Simulation summary

Experiment gives AlAs (zinc blende, F-43m) a highest zone-centre phonon of 363 cm⁻¹ (Raman). When wurtzite AlAs is calculated with PET-OMAD-S (machine-learned potential) (remark: without LO-TO splitting), the highest optical phonon frequency at Γ is 355 cm⁻¹.
When Li2PbSiO4 (space group P3121) is calculated with MACE-MPA-0 (machine-learned potential) (remark: without LO-TO splitting), the highest optical phonon frequency at Γ is 860 cm⁻¹.
When In4P2AsSb (space group R3m) is calculated with GFN1-xTB (tight binding) (remark: without LO-TO splitting), the highest optical phonon frequency at Γ is 330 cm⁻¹.
When KO3Br (space group R3m) (shear strain of +4.5% between the [0001] and [11-20] directions) is calculated with PBEsol (remark: without LO-TO splitting), the highest optical phonon frequency at Γ is 770 cm⁻¹.
We ran PBE on NaBi (space group P4/mmm) (at 1.5 GPa) (remark: without LO-TO splitting) and found that its highest optical phonon frequency at Γ is 173 cm⁻¹.
We ran PET-OMat-S (machine-learned potential) on GeBi2S2Te2 (space group I-4m2) (remark: without LO-TO splitting) and found that its highest optical phonon frequency at Γ is 224 cm⁻¹.
We ran MACE-MPA-0 (machine-learned potential) on Ru2Ni5Ge2Si2 (space group P3m1) (remark: without LO-TO splitting) and found that its highest optical phonon frequency at Γ is 366 cm⁻¹.
We ran PBEsol on Sr3HfTi2O9 (space group P-3m1) (biaxially strained by -1.5% in the (0001) plane) (remark: without LO-TO splitting) and found that its highest optical phonon frequency at Γ is 881 cm⁻¹.
We ran Stillinger-Weber (force field) on CdHgZnTe3 (space group P3m1) (remark: without LO-TO splitting) and found that its highest optical phonon frequency at Γ is 263 cm⁻¹.
We ran PBEsol on cubic perovskite SrTaO3 (space group Pm-3m) (remark: without LO-TO splitting) and found that its highest optical phonon frequency at Γ is 646 cm⁻¹.
When BaPbSn2O6 (space group Amm2) is calculated with PBEsol (remark: without LO-TO splitting), the highest optical phonon frequency at Γ is 690 cm⁻¹.
We ran PET-OMat-S (machine-learned potential) on IrCu3 (space group Fm-3m) (on the lattice of CoCu3) (remark: without LO-TO splitting) and found that its highest optical phonon frequency at Γ is 256 cm⁻¹.
When InAg3O2 (space group R-3m) (under 7.5 GPa) is calculated with PBEsol (remark: without LO-TO splitting), the highest optical phonon frequency at Γ is 552 cm⁻¹.
We ran LDA on Li2PdCd (space group Fm-3m) (on the lattice of Li2PdAg) (remark: without LO-TO splitting) and found that its highest optical phonon frequency at Γ is 468 cm⁻¹.
When PbSrTi2O6 (space group Amm2) is calculated with PBEsol (remark: without LO-TO splitting), the highest optical phonon frequency at Γ is 720 cm⁻¹.
We ran PET-OMat-S (machine-learned potential) on MnPtNiIn (space group F-43m) (remark: without LO-TO splitting) and found that its highest optical phonon frequency at Γ is 182 cm⁻¹.
When CuScSi2O6 (space group C2/c) is calculated with MACE-MPA-0 (machine-learned potential) (remark: without LO-TO splitting), the highest optical phonon frequency at Γ is 1051 cm⁻¹.
When InGaN2 (space group R-3m) is calculated with PET-OMat-S (machine-learned potential) (remark: without LO-TO splitting), the highest optical phonon frequency at Γ is 530 cm⁻¹.
We ran PET-MAD-S 1.6 (machine-learned potential) on Nb3WSi2 (space group C2) (remark: without LO-TO splitting) and found that its highest optical phonon frequency at Γ is 424 cm⁻¹.
When a sheet of ZrSSe is calculated with GFN1-xTB (tight binding) (remark: without LO-TO splitting), the highest optical phonon frequency at Γ is 298 cm⁻¹.
We ran PET-MAD-S 1.6 (machine-learned potential) on TiSiC2 (space group P63mc) (biaxially strained by +3% in the (0001) plane) (remark: without LO-TO splitting) and found that its highest optical phonon frequency at Γ is 811 cm⁻¹.
We ran PBEsol on Al3P2As (space group P3m1) (remark: without LO-TO splitting) and found that its highest optical phonon frequency at Γ is 434 cm⁻¹.
We ran PBEsol on Hf2SnSiO8 (space group I-4m2) (+1.5% biaxial strain in the (100) plane) (remark: without LO-TO splitting) and found that its highest optical phonon frequency at Γ is 910 cm⁻¹.
When Mg2HgTe3 (space group I-4m2) is calculated with PET-OMat-S (machine-learned potential) (remark: without LO-TO splitting), the highest optical phonon frequency at Γ is 266 cm⁻¹.